First-principles data

At the band alignment in G0W0 (on r2SCAN's bands) level, the (11-20) surface of cubic SrTiO3 (space group Pm-3m) (remark: about 0.3 eV more on a face of like energy) shows a G₀W₀ ionisation potential (IP) of 7.28 eV and an electron affinity χ of the lowest-energy surface from G_0W_0 of 3.61 eV. When SrTiO3 (cubic perovskite, Pm-3m) is measured, the ionisation energy is 7.5 eV ((001) face, photoelectron spectroscopy). When SrTiO3 (perovskite, Pm-3m) is measured, the electron affinity is 4.1 eV.

At the band alignment in G0W0 (on r2SCAN's bands) level, the (20$\bar{1}$) surface plane of BiSc$_{3}$S$_{6}$ (space group P2$_{1}$/m, monoclinic) (remark: about 0.8 eV more on a face of like energy) shows a G₀W₀ ionisation potential (IP) of 6.51 eV and a G0W0 hole injection barrier from silicon at the most stable surface of 0.58 eV.

At the band alignment in G0W0 (on r2SCAN's bands) level, the (010) surface plane of LiGaSe$_{2}$ (space group Pna2$_{1}$, orthorhombic) (atoms: as cut) shows a G₀W₀ ionisation potential (IP) of 6.81 eV and an E$_{vac}$ − E$_{CBM}$ (G_0W_0) of 2.98 eV.

According to band alignment in G0W0 (on r2SCAN's bands), the (010) surface plane of AlSiCN (space group Pmc2$_{1}$, orthorhombic) (remark: about 0.8 eV more on a face of like energy) has a G₀W₀ ionisation potential (IP) of 5.09 eV and an electron affinity χ of the lowest-energy surface from G_0W_0 of 1.72 eV.